First-principles data

With hybrid DFT (HSE06), we obtain for Ca<sub>4</sub>H<sub>6</sub>BrCl [C2/m, no. 12] (+1.5% equibiaxial strain in (010)) a calculated direct band gap of 2.813 eV. With LC-ωPBE, we obtain for Au<sub>2</sub>ZnSiS<sub>4</sub> [I-4, no. 82] a calculated direct band gap of 6.845 eV. With DFT-LDA, we obtain for mercuric molybdate (HgMoO<sub>4</sub>) [C2/c, no. 15] a calculated direct band gap of 2.607 eV. With DD-RSH-CAM, we obtain for aluminium arsenide (AlAs) a calculated direct band gap of 2.858 eV. Experiment gives AlAs (F-43m) a smallest direct gap of 3.03 eV (zincblende, 300 K, excitonic gap, high impurity content, photoluminescence). Calculations on CaPbTi<sub>2</sub>O<sub>6</sub> [P4mm, no. 99] with DD-RSH-CAM+SOC yield a calculated direct band gap of 5.087 eV. Calculations on monoclinic Li2ZnGeS2Se2 [C2] with DFT (PBEsol) yield a calculated direct band gap of 1.624 eV. With hybrid DFT (HSE06), we obtain for SnBi<sub>4</sub>S<sub>7</sub> [P-3m1, no. 164] (-1.2% [11-20] uniaxial strain) a calculated direct band gap of 1.137 eV. Calculations on ZnCdSSe [Cm] (+0.5% biaxial strain in the (001) plane) with DFT-LDA yield a calculated direct band gap of 0.815 eV. As measured, Cd0.5Zn0.5S0.5Se0.5 (wurtzite, P63mc) has a band gap of 2.45 eV (film, 300 K, optical transmission).